Computed values

Crystal	Space group	System	Theory	Remark	Result	experimental value
anticotunnite Na2S	-	-	hybrid DFT (HSE06)	-	volume 21.3 Å³ per atom	Na2S (Fm-3m): volume = 23.39 Å³/atom (diffraction)
tetragonal Al4Mo2Sc	I4/mmm, no. 139	-	DFT (r2SCAN)	-	volume 16.5 Å³ per atom	-
CoPdCu	Imm2	-	DFT (LDA)	-	DOS within ~0.2 eV of E_F 1.196 states/eV per atom; mean Fermi speed 2.415 10⁵ m/s; degree of spin polarisation around E_F -75.75 %; maximum local spin moment 1.674 μB	-
monoclinic AgScSSe	Cm, no. 8	ε_biax = -1% in the (010) plane	hybrid DFT (HSE06)	-	theoretical bandgap energy 1.64 eV	-
tetragonal HgNa2SiSe4	I-42m, no. 121	-	TASK	-	hole effective mass m_h* harmonically averaged over directions 0.958 m0	-
tetragonal HfCo2Si2	I4/mmm, no. 139	ε_biax = +1.5% in the (100) plane	r²SCAN+SOC	-	DOS within ~0.2 eV of E_F 0.424 states/eV per atom; strain energy E_s 6.683 meV atom⁻¹; average of the two in-plane principal stresses (tension taken as positive) 5.382 GPa	-
orthorhombic Li2Na4PSb	Amm2, no. 38	-	PET-OMat-S (machine-learned potential)	without LO-TO splitting	ω_max(Γ) 533 cm^-1	-
monoclinic InAlGa4As2Sb4	C2, no. 5	-	DFT (r2SCAN)	-	density ρ 5.273 g/cm^3; mean NN distance 2.586 angstrom; lattice constant a 6.058 angstrom; length of lattice vector b 18.15 angstrom; unit-cell edge length c 6.057 angstrom; cell angle beta (conventional cell) 90.05 degrees	-
hexagonal BiTiS2	P-6m2, no. 187	strained +3.6% in shear between [11-20] and [0001]	PET-OMat-S (machine-learned potential)	-	min. optical phonon freq. at Γ (imag. as negative) 45.80 cm^-1	-
trigonal YCu2ScO4	P-3m1, no. 164	-	PET-OMat-S (machine-learned potential)	-	arithmetic mean of the Voigt and Reuss shear moduli 51.20 GPa; Hill-averaged Young's modulus 135.1 GPa; c11 191.6 GPa; c12 57.87 GPa; c13 86.94 GPa; c33 315.8 GPa	-
Mg4PtCuGe2	P-6m2	-	BEEF-vdW	-	volume 18.4 Å³ per atom	-
orthorhombic FeCr2	Cmcm, no. 63	-	r²SCAN+SOC	-	net magnetization 0.74 μB per atom	-
tetragonal CdAu3Y4	P4/mmm, no. 123	-	r²SCAN+SOC	-	DOS within ~0.2 eV of E_F 0.548 states/eV per atom	-
tetragonal Co2IrNb	P4/mmm, no. 123	ε_biax = +0.8% in the (110) plane	DFT (PBEsol)	without LO-TO splitting	ω_max(Γ) 234 cm^-1	-
C49 TiSi2	Cmcm, no. 63	+2% biaxial strain parallel to (100), zero out-of-plane strain	WC	-	DOS within ~0.2 eV of E_F 0.276 states/eV per atom	-
ClF	P21/c	at 1.5 GPa	HSE06+D3	-	theoretical minimum vertical band gap 4.131 eV	-
rhombohedral BaGeO3	R-3, no. 148	ε_biax = +0.5% in the (11-20) plane	DFT (r2SCAN)	-	volume 14.2 Å³ per atom	-
Fe5As	Cmmm	-	DFT (LDA)	-	net magnetization 1.56 μB per atom	-
InTl2	I4/mmm	-	rMS-RPBEl	-	DOS within ~0.2 eV of E_F 0.445 states/eV per atom; mean Fermi speed 9.408 10⁵ m/s	-
orthorhombic CuAlWNb	Pmm2, no. 25	-	DFT (r2SCAN)	-	DOS within ~0.2 eV of E_F 0.614 states/eV per atom; mean Fermi speed 3.315 10⁵ m/s; unscreened plasma energy averaged over polarisation directions 4.080 eV; orientation-averaged ρλ product 12.90 10⁻¹⁶ Ω m²	-
orthorhombic Zn4BeSeTe4	Imm2, no. 44	ε_biax = +1.5% in the (100) plane	DFT (PBEsol)	-	theoretical bandgap energy 1.21 eV	-
orthorhombic Al4NPAs2	Amm2, no. 38	-	PET-MAD-S 1.6 (machine-learned potential)	-	incompressibility 87 GPa	-
tetragonal In2MgSe4	P-42m, no. 111	-	BLYP	-	formation energy -0.83 eV atom⁻¹	-
tetragonal AlGa4As5	I-4m2, no. 119	-	DFT (r2SCAN)	-	volume 22.8 Å³ per atom	-